With HSE06@PBE, we obtain for rutile MgF₂ (pressure: 2.5 GPa) a computed smallest direct gap of 9.603 eV. Measurements on MgF2 (P42/mnm) at ambient pressure find a band gap of 12.2 eV. Calculations on K₆ZnS₄ in P6₃mc (uniaxial strain ε = +0.75% along [112̄0]) with HSE06@PBE yield a computed smallest direct gap of 3.030 eV. With r2SCAN+rVV10, we obtain for CdF2 in P42/mnm (on the lattice of HgF2) a computed smallest direct gap of 3.297 eV. When unstrained CdF2 (Fm-3m) is measured, the smallest direct gap is 8.4 eV. With B3LYP+D3(BJ)-ATM, we obtain for ordered InSb₀.₇₅P₀.₂₅ in P4̄3m a computed smallest direct gap of 0.730 eV. Calculations on a 2D sheet of PtTe₂ (uniaxial strain εxx = +1.5%, x ∥ shortest lattice vector) with DFT-PBE yield a computed smallest direct gap of 0.943 eV. Calculations on ordered Si₂.₅Ge₀.₅N₄ in Cc (+2.25% [001]/[010] shear strain) with DFT-PBEsol yield a computed smallest direct gap of 4.148 eV. Calculations on ordered Mg₀.₅Zn₀.₅O in P4mm (uniaxial strain ε = -1.5% along [001]) with HSE06@PBE yield a computed smallest direct gap of 4.690 eV. When Mg0.5Zn0.5O (alloy, P63mc) is measured, the band gap is 4.5 eV (film). With DFT-PBEsol, we obtain for Hf₃GeO₈ in P4̄2m (using the Hf₃ZrO₈ cell parameters) a computed smallest direct gap of 4.062 eV. With GW (G0W0@PBE), we obtain for SrPbTi₂O₆ in Pmm2 (using the BaPbTi₂O₆ cell parameters) a computed smallest direct gap of 4.000 eV. With GLLB-SC, we obtain for fluorite-type SiO₂ a computed smallest direct gap of 4.636 eV. As measured, SiO2 (P42/mnm) has an optical gap of 8.75 eV (single crystal, 290 K, optical absorption threshold). Calculations on B₅AlN₆ in P3m1 with DFT-PBEsol yield a computed smallest direct gap of 4.469 eV. With hybrid DFT (HSE06), we obtain for Sc₂GeSiO₇ in Cm a computed smallest direct gap of 6.513 eV. Calculations on GaScO₃ in R3m with DFT-PBEsol yield a computed smallest direct gap of 2.061 eV. With HSE06@PBE, we obtain for Ga₃Al₄PAs₆ in Cm (+2% biaxial strain parallel to (100)) a computed smallest direct gap of 1.519 eV. With HSE06@PBE, we obtain for Rb₂PtS₂ in Immm (-1.5% biaxial strain parallel to (001)) a computed smallest direct gap of 3.018 eV. With HSEsol, we obtain for Hf₂ZrSiO₈ in Cmmm (using the Hf₂ZrTiO₈ cell parameters) a computed smallest direct gap of 4.034 eV.